Computed values

hybrid DFT (HSE06) run on monoclinic La2(C4O4)(SO4)2·4H2O [P21/c] finished: calculated band gap = 4.45 eV
hybrid DFT (HSE06) run on orthorhombic zirconium selenide (ZrSe5) [Cmcm] finished: calculated band gap = 0.00 eV
hybrid DFT (HSE06) run on triclinic Ba2Co(AsO4)2 [P-1] finished: calculated band gap = 4.70 eV
hybrid DFT (HSE06) run on LiCaAlF6 [P-31c] finished: calculated band gap = 10.22 eV; vs experiment: optical gap 11.07 eV (VUV absorption edge at 112 nm)
hybrid DFT (HSE06) run on monoclinic europium yttrium fluoride (EuYF5) [C2/c] finished: calculated band gap = 3.65 eV
hybrid DFT (HSE06) run on cubic thallium titanium bromide (Tl2TiBr6) [Fm-3m] finished: calculated band gap = 2.47 eV
hybrid DFT (HSE06) run on Na3UI2Cl6 [C2/m] finished: calculated band gap = 1.71 eV
hybrid DFT (HSE06) run on tetragonal strontium tin fluoride (Sr5Sn3F) [I4/mcm] finished: calculated band gap = 0.00 eV
hybrid DFT (HSE06) run on hexagonal strontium calcium antimonide (Sr3Ca2Sb3) [P63/mcm] finished: calculated band gap = 0.09 eV
hybrid DFT (HSE06) run on ErAl3(BO3)4 [R32] (remark: 4f levels left out) finished: calculated band gap = 7.58 eV
hybrid DFT (HSE06) run on monoclinic nickel chromium telluride (NiCrTe4) [P2/m] finished: calculated band gap = 0.00 eV
hybrid DFT (HSE06) run on tetragonal RbNi(CN)2Cl [I4/mmm] finished: calculated band gap = 3.92 eV